Calculated properties

1. TiRu2Si [Fm-3m], (110) surface, 10.5 Å film: DFT-r2SCAN density of states within about 0.2 eV of the Fermi energy 0.390 states/eV per atom
2. InPd₂BaGe [P4/nmm, tetragonal], (100) slab, 6.7 Å thick film: DFT-PBEsol density of states within about 0.2 eV of the Fermi energy 0.560 states/eV per atom
3. AgTi₃S₆ [R3̄, rhombohedral]: DFT-HSE06 density of states within about 0.2 eV of the Fermi energy 0.341 states/eV per atom
4. Y₆SbTe₃S₂ [C2/m, monoclinic], (010) slab, 18.5 Å thick film: HISS density of states within about 0.2 eV of the Fermi energy 0.414 states/eV per atom
5. NiHf₂Ge₂ [C2/m, monoclinic]: BLYP density of states within about 0.2 eV of the Fermi energy 0.511 states/eV per atom
6. Ru₃Ta, (0001) slab, approximately 9 Å thick, with Co on the outermost Ru sites: DFT-HSE06 (remark: doubtful: the cells may be in different spin or electronic states, so their differences needn't come from the stated change) density of states within about 0.2 eV of the Fermi energy 0.465 states/eV per atom, spin polarisation near the Fermi level 5.17 %, highest spin moment of any atom 1.934 Bohr magnetons
7. MnSrGe [P4/nmm, tetragonal]: DFT-r2SCAN density of states within about 0.2 eV of the Fermi energy 0.650 states/eV per atom, spin polarisation near the Fermi level -9.00 %, highest spin moment of any atom 3.304 Bohr magnetons [observed: ordered moment 3.29 μB (for Mn, at a low temperature, by neutron diffraction)]
8. CuAg₄, (0001) slab, film thickness ~11 Å, {111}-oriented with respect to the parent cubic axes, Li in place of the outermost Ag: DFT (LDA) density of states within about 0.2 eV of the Fermi energy 0.387 states/eV per atom
9. CaRhBi [Pnma], (010) surface, 9.3 Å film: r²SCAN+SOC density of states within about 0.2 eV of the Fermi energy 0.699 states/eV per atom
10. Pt7Ag5 [P2/m], (100) surface, 17.8 Å film: DFT-r2SCAN density of states within about 0.2 eV of the Fermi energy 0.826 states/eV per atom
11. Rh₃Cr [I4/mmm, tetragonal], (100) slab, 5.6 Å thick film: TASK (remark: doubtful) density of states within about 0.2 eV of the Fermi energy 1.010 states/eV per atom, spin polarisation near the Fermi level 39.35 %, highest spin moment of any atom 3.820 Bohr magnetons
12. V₅Se₂S₂ [C2/m, monoclinic]: DFT-PBEsol density of states within about 0.2 eV of the Fermi energy 0.655 states/eV per atom
13. SnAs [P63/mmc]: DFT-HSE06 density of states within about 0.2 eV of the Fermi energy 0.207 states/eV per atom, Fermi-surface average of vF 12.45 10⁵ m/s
14. CoIr₃Ru [C2/m, monoclinic], (001) slab, 10.1 Å thick film: DFT-r2SCAN (remark: doubtful) density of states within about 0.2 eV of the Fermi energy 1.041 states/eV per atom, spin polarisation near the Fermi level -8.71 %, highest spin moment of any atom 1.983 Bohr magnetons
15. AlPtCa, (101̄0) slab, slab thickness of about 12 Å, surface indexed in the ordered cell: DFT-r2SCAN (remark: doubtful) density of states within about 0.2 eV of the Fermi energy 0.447 states/eV per atom
16. InAg₂Au₃ [P2/m, monoclinic], (001) slab, 12.8 Å thick film: DFT-PBEsol (remark: doubtful: the k-mesh, or the interpolation on it, may be too coarse) density of states within about 0.2 eV of the Fermi energy 0.261 states/eV per atom